Simulation summary

At the PBE+D3(BJ) level, ordered InSb0.75As0.25 in P-43m shows a cell volume per atom of 33.8 Å^3/atom.

According to LDA, a sheet of HfSn2S4Se2 in Cm (2 layers) (remark: doubtful) has an ionisation energy of 6.52 eV.

According to PBEsol, the (010) face of Al2 As2 B1 Ga1 Sb2 in Cm (slab thickness = 6.0 Å) has a mean NN distance of 2.317 Å, a vertical distance between the film's topmost and bottommost nuclei of 4.914 Å and a smallest interatomic separation of 2.026 Å.

At the PBEsol level, the (100) face of tetragonal SrTiO3 (slab thickness = 5.5 Å) shows a mean NN distance of 1.954 Å, a vertical distance between the film's topmost and bottommost nuclei of 4.646 Å and a smallest interatomic separation of 1.766 Å.

According to r2SCAN, the (100) surface of NaLiGa2Te4 in I-4 (16.9 Å film) (remark: doubtful: it includes the strain energy of another functional's geometry) has a surface energy per unit area of 0.37 J/m2.

At the PBE+D3 level, P substituting for O in rutile GeO2 in P42/mnm (1 in 16) shows a total spin magnetic moment of the cell of 1 μ_B and a maximum local spin moment of 0.943 μ_B.

According to SevenNet-l3i5 (machine-learned potential), Pt2 Si1 in Pnma has a formation enthalpy of -0.64 eV atom⁻¹. In the lab, Pt2 Si1 (I4/mmm) shows a formation enthalpy of -0.737 eV/atom (298 K).

At the PBEsol level, the (010) surface of FeCoB2 in Pmc21 (11.7 Å film) shows a mean NN distance of 1.929 Å, a vertical distance between the film's topmost and bottommost nuclei of 10.69 Å and a smallest interatomic separation of 1.709 Å.

According to PW91, rock-salt PbSe in Fm-3m (remark: doubtful: it includes the strain energy of another functional's geometry) has a formation enthalpy of -0.56 eV atom⁻¹. Experiment gives it a formation enthalpy of -99.5 kJ/mol (298.15 K, recalculated from 473-573 K data, electrochemical cell).

According to PBEsol, the (010) surface of Cd3ZnSe4 in Cm (8.4 Å film) has a surface energy per unit area of 0.29 J/m2.

At the PBEsol level, the (001) surface of HfTiO4 in C2/m (14.4 Å film) shows a mean NN distance of 1.919 Å, a vertical distance between the film's topmost and bottommost nuclei of 14.41 Å and a smallest interatomic separation of 1.817 Å.

According to RPBE, the (11-20) face of Mg1 S1 Se1 Zn1 in P3m1 (slab thickness = 4.1 Å) has an electron affinity of 3.06 eV.

At the r²SCAN+rVV10 level, the point defect Bi_Mo (site 2 of 3) in ordered W0.25Mo0.75S2 in Pmm2 (1-in-6 replacement) shows a maximum local spin moment of 0.257 μ_B.

According to PBE, the point defect Mn_Fe in Fe in I4/mmm (1-in-32 replacement) has a unit-cell parameter a of 2.425 Å, a c lattice constant of 3.663 Å, an avg. dopant–NN distance (12 neighbors) of 2.486 Å and an atomic volume change ΔΩ/Ω0 of -0.020 %.

According to r2SCAN, the (010) surface of Ti2N2O in Cc (7.7 Å film) has an electron affinity of 4.50 eV.

According to HSE06, a sheet of Sb2SeTe2 (remark: doubtful) has an electron affinity of 4.51 eV.

According to PBE, the (0001) face of delta-Ni2Al3 in P-3m1 (slab thickness = 19.7 Å) has an electron work function of 4.24 eV.

According to PBE, a two-dimensional structure of Bi2 Te3 in R-3m (2 monolayers) has an ionisation energy of 4.97 eV. Measurements on Bi2 Te3 (R-3m) find an ionisation energy of 5.3 eV (photoemission threshold).

At the r2SCAN level, the (110) face of Bi1 Li1 Mg1 in F-43m (slab thickness = 4.6 Å) (remark: doubtful: the cells may differ in a second way, such as a distortion that only some of them made, so their differences needn't come from the stated change) shows a surface energy per unit area of 0.15 J/m2.

According to LDA, the (001) face of monoclinic Ga2O3 (slab thickness = 5.6 Å) has a mean NN distance of 1.812 Å, a vertical distance between the film's topmost and bottommost nuclei of 4.544 Å and a smallest interatomic separation of 1.778 Å.

At the PBE+D3(BJ) level, Mo1 Se1 Te1 in Cm shows a formation enthalpy of -0.46 eV atom⁻¹.

At the PBE level, the (110) face of zinc-blende Si0.5Ge0.5 in F-43m (slab thickness 3.9 Å, H-passivated) shows a calculated direct band gap of 2.161 eV.

At the WC level, the point defect N_O (next to 2 Ta) in Ba2 O6 Sc1 Ta1 in Amm2 (1-in-18 replacement) (remark: doubtful: the moment doesn't fit the electron count, so bands are partly filled on this k-mesh) shows a calculated largest eigenvalue gap in the neighborhood of the Fermi level of 1.707 eV and a calculated E_gap (HOMO-LUMO) of 0.000 eV. In experiments on undoped Ba2 O6 Sc1 Ta1 (Fm-3m), the band gap is 4.66 eV (powder, diffuse reflectance).

According to r2SCAN, the (001) face of rock-salt ScN in Fm-3m (slab thickness = 13.6 Å) (remark: doubtful: it includes the strain energy of another functional's geometry) has a surface energy per unit area of 1.38 J/m2.

According to PET-OMAD-S (machine-learned potential), the (001) surface of γ-SnF2 in P41212 (8.2 Å film) has a surface energy per unit area of 0.11 J/m2.

At the PBE level, the (100) surface of Sr2ZrTiO6 in I4/m (11.2 Å film) (remark: doubtful: it includes the strain energy of another functional's geometry) shows a surface energy per unit area of 0.96 J/m2.

At the LDA level, rock-salt YAs shows a D(E) averaged from about 0.4 eV below to about 0.4 eV above EF of 0.118 states/eV per atom.

According to PET-OMat-S (machine-learned potential), a neutral Co-on-Si antisite in MnFeCoSi in F-43m (32-atom cell, from the pure elements) has an E_f of 1.83 eV.

At the PBE level, Ba4 K1 O1 Sb3 in Fmmm shows a calculated largest eigenvalue gap in the neighborhood of the Fermi level of 1.048 eV and a calculated E_gap (HOMO-LUMO) of 1.048 eV.

According to PBE, the neutral point defect V_Te in ordered ZnS0.5Te0.5 in R3m (28-atom cell, chemical potentials of the pure elements) (remark: doubtful: it includes the strain energy of another functional's geometry) has an E_f of 1.33 eV.

According to MACE-MPA-0 (machine-learned potential), the (100) face of orthorhombic PdSi (slab thickness = 8.3 Å) has a surface energy per unit area of 1.49 J/m2.

At the r2SCAN level, a two-dimensional structure of Cr1 Si1 Te3 shows an ionisation energy of 5.24 eV.